Experimentally, Au0.5Ag0.5 (alloy, Fm-3m) has a plasma energy of 9.02 eV (film, Drude term of a Drude plus two-critical-point model).
Q: What does PBEsol give for tetragonal AuAg in P4/nmm?
A: The phonon-limited resistivity along the most conductive direction at 300 K is 2.22 uOhm cm, the ratio of the largest to the smallest principal resistivity is 1.23, the phonon-limited electrical resistivity at 77 K from the Ziman formula is 0.49 uOhm cm, the relative temperature coefficient of the electron-phonon resistivity, d(ln ρ)/dT, at 300 K is 0.345 % per K, the Drude relaxation time at 300 K is 28.0 fs and the PBEsol plasma energy is 8.59 eV.

Experimentally, YBr3 (R-3) has a formation enthalpy of -845.6 kJ/mol (298 K, solution calorimetry in 4 N HX).
Task: estimate the HSE06+D3 result for orthorhombic YBr3 in Cmcm.
Answer: ΔHf -2.11 eV atom⁻¹

Task: estimate the HSE06 result for Cs3AlCl6 in Fm-3m.
Answer: total magnetic moment per atom 0.00 μB per atom

Experimentally, NbYO4 (I41/a) has a density of 5.7 g/cm³ (fergusonite, tetragonal, natural mineral).
Q: What does r2SCAN+rVV10 give for tetragonal NbYO4?
A: The D_calc is 5.56 g/cm^3, the E_compound − E_competing phases is -114 meV atom⁻¹ and the cohesive energy is 7.27 eV atom⁻¹.